Computed values

Q: What does DFT (PBEsol) give for Si_B in a sheet of BN (1 of 16 replaced)?
A: The electron affinity is 2.99 eV.

Task: estimate the PBE+D3(BJ) result for the (11-20) surface plane of InAlPAs [No. 160] (4.1 Å slab).
Answer: electron affinity 3.48 eV

Task: estimate the DFT (PBE) result for the (100) surface of orthorhombic ZnGeN2 [Pna21] (11.0 Å film).
Answer: electron affinity 4.46 eV

Task: estimate the DFT (PBE) result for the (001) surface plane of sanmartinite (ZnWO4) (7.5 Å slab).
Answer: electron affinity 4.82 eV

Q: What does DFT (LDA) give for the (001) surface plane of CaI2 [No. 58] (13.7 Å slab)?
A: The electron affinity is 2.80 eV.

Q: What does DFT (PBE) give for the (100) surface plane of KAlF4 [No. 119] (7.3 Å slab)?
A: The electron affinity is 2.70 eV.

Q: What does DFT (PBE) give for the (11-20) surface of GaInAsSb [P3m1] (4.3 Å film)?
A: The electron affinity is 3.47 eV.

Q: What does HSE06+D3(BJ) give for a freestanding sheet of Ga3Te2Se (remark: doubtful)?
A: The electron affinity is 3.50 eV.

Q: What does HSE06@PBE give for a freestanding sheet of ordered AlSe0.5S0.5 (remark: doubtful)?
A: The electron affinity is 3.69 eV.

Task: estimate the DFT (r2SCAN) result for the (110) surface of CdSiBi2 [I-42d] (9.2 Å film).
Answer: electron affinity 4.21 eV

Task: estimate the DFT (PBEsol) result for the (110) surface of zinc-blende BP [F-43m] (11.2 Å film).
Answer: electron affinity 5.40 eV

Q: What does DFT (PBEsol) give for the (010) surface plane of CdAl2SnSb4 [No. 8] (11.2 Å slab)?
A: The electron affinity is 4.38 eV.

Task: estimate the hybrid DFT (HSE06) result for the (11-20) surface plane of Sr2NI [No. 166] (7.9 Å slab).
Answer: electron affinity 1.63 eV

Q: What does DFT (PBE) give for the (11-20) surface plane of CuPt-type GaAs0.5Sb0.5 (10.4 Å slab)?
A: The electron affinity is 4.16 eV.

Task: estimate the HSE06@PBE result for the (010) surface plane of Ga3P2As [No. 44] (11.7 Å slab).
Answer: electron affinity 3.96 eV

Task: estimate the PBE+D3(BJ) result for a freestanding sheet of In5GaSe4S2 [No. 8] (1 monolayer) (remark: doubtful).
Answer: electron affinity 4.39 eV

Task: estimate the DFT (PBE) result for the (001) surface of rock-salt NaBr [Fm-3m] (15.1 Å film).
Answer: electron affinity 2.24 eV
In experiments on NaBr (Fm-3m), the electron affinity is 0.4 eV (experimental parameter quoted from the review by Poole et al.).

Q: What does r2SCAN+D3(BJ) give for the (101) surface of Bi2O2S [I4/mmm] (3.6 Å film)?
A: The electron affinity is 3.18 eV.

Q: What does DFT (r2SCAN) give for a freestanding sheet of ordered MgBr1.5Cl0.5?
A: The electron affinity is 2.77 eV.

Task: estimate the DFT (PBE) result for the (110) surface of rutile ZnF2 [P42/mnm] (10.0 Å film).
Answer: electron affinity 4.93 eV

Q: What does WC give for a (110) film of CdO (about 9 Å thick, with Mg for the outermost Cd)?
A: The electron affinity is 4.24 eV.

Task: estimate the DFT (PBEsol) result for the (100) surface of BaSrTiHfO6 [I-4] (8.5 Å film).
Answer: electron affinity 3.21 eV

Task: estimate the PBE+D3(BJ) result for a sheet of BiSbSTe2 [R3m] (2 layers) (remark: doubtful).
Answer: electron affinity 5.45 eV

Task: estimate the RPBE+D3 result for a freestanding sheet of Sn3SSe5 [No. 146] (1 monolayer) (remark: doubtful).
Answer: electron affinity 5.30 eV